hybrid DFT (HSE06) run on orthorhombic CaAgSb [Pnma] finished: mean atomic volume = 25.2 Å^3/atom [experimental value: volume = 24.75 Å³/atom (diffraction)]
DFT (r2SCAN) run on orthorhombic ThIrGe [Pnma] finished: mean atomic volume = 20.6 Å^3/atom
DFT (r2SCAN) run on hexagonal Sm2OTeF2 [P6_3/m] finished: mean atomic volume = 18.5 Å^3/atom
DFT (PBEsol) run on Li2CaGa [Fm-3m] finished: mean atomic volume = 19.3 Å^3/atom
DFT (PBEsol) run on tetragonal Li4Zn3Ge [P-4m2] finished: mean atomic volume = 13.8 Å^3/atom
DFT (r2SCAN) run on cubic TmHg [Pm-3m] finished: mean atomic volume = 24.1 Å^3/atom [experimental value: volume = 23.96 Å³/atom (diffraction)]
r2SCAN+rVV10 run on tetragonal Ba3Au2F4 [I4/mmm] finished: mean atomic volume = 22.6 Å^3/atom
r2SCAN+rVV10 run on triclinic SiP2OF2 [P1] finished: mean atomic volume = 17.9 Å^3/atom
r2SCAN+rVV10 run on tetragonal AgWO2I2 [I-4m2] finished: mean atomic volume = 23.6 Å^3/atom
r2SCAN+rVV10 run on monoclinic BiBrF2 [P2_1/m] finished: mean atomic volume = 18.2 Å^3/atom
DFT (PBEsol) run on orthorhombic SrCaPt [Pnma] finished: mean atomic volume = 27.4 Å^3/atom
DFT (r2SCAN) run on hexagonal SnTaN2 [P6_3/mmc] finished: mean atomic volume = 13.7 Å^3/atom